According to PET-MAD-S 1.6 (machine-learned potential), CaWF6 (Fm-3m, cubic) (remark: without LO-TO splitting) has a top optical phonon of 663 cm⁻¹.

At the optB88-vdW level, BaPbPCl (R3m, rhombohedral) (remark: without LO-TO splitting) shows a top optical phonon of 243 cm⁻¹.

According to SevenNet-l3i5 (machine-learned potential), C40 CrSi2 (P6222) (+0.5% uniaxial strain along [0001]) (remark: without LO-TO splitting) has a top optical phonon of 388 cm⁻¹. When unstrained CrSi2 (P6422) is measured, the highest zone-centre phonon is 456 cm⁻¹ (single crystal, 295 K, circularly polarised Raman).

At the EAM (force field) level, Cu5Pt3 (P4/mmm, tetragonal) (remark: without LO-TO splitting) shows a top optical phonon of 256 cm⁻¹.

At the HSE06 level, Pb4Ga4GeS12 (P-42_1c, tetragonal) ((001)-plane biaxial strain: +3.6%, cell clamped out of plane) (remark: without LO-TO splitting) shows a top optical phonon of 388 cm⁻¹.

At the LDA level, Mg2SiSe4 (Fd-3m) (remark: without LO-TO splitting) shows a top optical phonon of 398 cm⁻¹.

According to vdW-DF-cx, Cu2ZnTiSe4 (I-42m, tetragonal) (remark: without LO-TO splitting) has a top optical phonon of 316 cm⁻¹.

According to GGA-PBEsol, weberite-type La3NbO7 (Pnma, orthorhombic) (biaxially strained by +2.4% in the (100) plane) (remark: without LO-TO splitting) has a top optical phonon of 829 cm⁻¹.

According to GGA-PBEsol, TiVMo2N2 (Amm2, orthorhombic) (remark: without LO-TO splitting) has a top optical phonon of 720 cm⁻¹.

According to r²SCAN, Cs2FeSe2O6 (R-3m) (remark: without LO-TO splitting) has a top optical phonon of 772 cm⁻¹.

According to PET-OMat-S (machine-learned potential), TaMnGaC (P-6m2, hexagonal) (remark: without LO-TO splitting) has a top optical phonon of 646 cm⁻¹.

At the GGA-PBEsol level, MgScS2 (R-3m, rhombohedral) (remark: without LO-TO splitting) shows a top optical phonon of 309 cm⁻¹.

According to SevenNet-l3i5 (machine-learned potential), PbPtN (P4_2/mmc, tetragonal) (remark: without LO-TO splitting) has a top optical phonon of 838 cm⁻¹.

According to GGA-PBEsol, B2 HfRu (Pm-3m) (+3% uniaxial strain along [111]) (remark: without LO-TO splitting) has a top optical phonon of 174 cm⁻¹.

According to MACE-MPA-0 (machine-learned potential), GaAl2P3 (P3m1) (-0.8% uniaxial strain along [0001]) (remark: without LO-TO splitting) has a top optical phonon of 440 cm⁻¹.

According to SevenNet-l3i5 (machine-learned potential), CeCoNiBi2 (P4/nmm, tetragonal) (remark: without LO-TO splitting) has a top optical phonon of 195 cm⁻¹.